## delta-MoN (space group P63mc)
PBE+D3 results
net magnetization: 0.00 Bohr magnetons per atom

## Ba6SbB3S12 (space group P21/c, no. 14)
r²SCANh results
volume: 26.0 Å^3/atom
lab value: volume 25.59 Å³/atom (293 K, diffraction)